We ran PBE on CdZnP4 (F222) and found that its calculated band gap is 0.78 eV.
When Li2HgBi (F-43m) is calculated with PBEsol, the calculated band gap is 0.00 eV.
When GaAlAsSb (R3m) (+2% uniaxial strain along [0001]) is calculated with HSE06@PBE, the calculated band gap is 0.93 eV.
We ran GW (G0W0@PBE) on CrSi2 (P6422) (at 3 GPa) and found that its calculated band gap is 0.47 eV. In the lab, CrSi2 (C40, P6222) at ambient pressure shows a band gap of 0.35 eV (thermal gap, resistivity and Hall effect).
We ran PBEsol on In6N5P (P3m1) (+1.6% biaxial strain in the (0001) plane, other dimensions held) and found that its calculated band gap is 0.00 eV.
When Mo3VS8 (Imm2) (+4.5% shear deformation between [100] and [001]) is calculated with GFN1-xTB (tight binding), the calculated band gap is 0.00 eV.
We ran SCAN on ScNbO4 (Cmmm) (+3.6% shear deformation between [100] and [001]) and found that its calculated band gap is 2.54 eV. Measurements on unstrained ScNbO4 (monoclinic wolframite-type, P2/c) find a band gap of 4.8 eV (powder, UV-vis diffuse reflectance).
We ran r²SCAN on RbCsCuBr4 (I-4m2) and found that its calculated band gap is 0.79 eV.
We ran LDA on Ta4WTi2C7 (Cm) (biaxial ε∥ = -0.8%, (001) plane) and found that its calculated band gap is 0.00 eV.
We ran r²SCAN on TiO2 (Fd-3m) and found that its calculated band gap is 3.72 eV. Experimentally, TiO2 (phase not stated) has a band gap of 3.05 eV (at T above 800 K).
We ran HSE03 on Al2AsSb (P-4m2) and found that its calculated band gap is 1.20 eV.
We ran PBE on Cu2InGaS4 (I-4) (biaxial ε∥ = -1.5%, (001) plane) and found that its calculated band gap is 0.36 eV.
When TiMo2ReS8 (Imm2) (+1% uniaxial strain along [100]) is calculated with vdW-DF-C09, the calculated band gap is 0.00 eV.
When Ag2PbSnSe4 (I-4) is calculated with PBE+D3, the calculated band gap is 0.50 eV.
When rutile-type ZrO2 is calculated with PBE0@PBE, the calculated band gap is 6.31 eV. Experimentally, ZrO2 (phase not stated) has a band gap of 5.8 eV.
When Sn2HfSiO8 (P2) (in the Sn2GeSiO8 lattice) is calculated with r2SCAN+rVV10, the calculated band gap is 4.00 eV.